| Formula | Space group | measured | Theory | V/N [Å3/atom] |
|---|---|---|---|---|
| AlBN2 | P-4m2, No. 115 | - | PET-OMat-S (machine-learned potential) | 8.2 |
| molybdenum arsenide (MoAs) | I41md, No. 109 | - | PET-OMat-S (machine-learned potential) | 16.4 |
| rhombohedral Bi2Se3 | - | volume = 28.38 Å³/atom (diffraction) | PBE+D3(BJ) | 28.1 |
| AlIn2AsSb2 | F222, No. 22 | - | PBEsol | 24.0 |
| WC-type HfS | P-6m2, No. 187 | - | PBE | 17.2 |
| LaAsI6 | R3, No. 146 | - | LDA | 39.6 |
| gallium indium oxide (GaInO3) | R3c, No. 161 | GaInO3 (P63/mmc): volume = 11.42 Å³/atom (diffraction) | PBE | 11.5 |
| Au-Cu-Sn compound AuCuSn8 | C222, No. 21 | - | PET-MAD-S 1.6 (machine-learned potential) | 24.8 |
| GaInNAs | P3m1, No. 156 | - | PBE | 19.7 |
| LaB4C2 | P4/mmm, No. 123 | - | LDA | 9.1 |
| hcp Zn | - | volume = 15.21 Å³/atom (diffraction) | MACE-MPA-0 (machine-learned potential) | 15.2 |
| ZnBe3STeSe2 | Cm, No. 8 | - | RPBE | 20.0 |
| molybdenum rhenium sulfide (MoReS4) | Pmma, No. 51 | - | PBE+D3(BJ) | 17.0 |
| Ba2H3NSe6 | P-62m, No. 189 | - | PET-MAD-S 1.6+D3(BJ) (machine-learned potential) | 23.8 |
| tantalum niobium germanide (Ta2NbGe6) | C222, No. 21 | - | PET-OMAD-S (machine-learned potential) | 15.8 |
| SnTiHf4Si2O16 | P-4m2, No. 115 | - | MACE-MPA-0 (machine-learned potential) | 12.0 |